## PtCo3Ga4 (R3), spins alternating (0001) planes
GGA-PBEsol results
net spin moment: 0.0 Bohr magnetons per atom

## trigonal Mn2Pt (P-3m1, #164), at 20 GPa
LDA results
net spin moment: 1.8 Bohr magnetons per atom

## orthorhombic NiPt (Amm2, #38), uniaxial [001] strain of +1%, laterally clamped
WC results
net spin moment: 0.5 Bohr magnetons per atom
measured: unstrained Ni0.5Pt0.5 (alloy, Fm-3m): saturation moment per atom 0.22 μB (average moment per atom)

## cubic PdFe (Pm-3m, #221)
optB86b-vdW results
remark: not the ground state
net spin moment: 1.7 Bohr magnetons per atom
measured: Fe0.5Pd0.5 (alloy, Fm-3m): saturation moment per atom 1.604 μB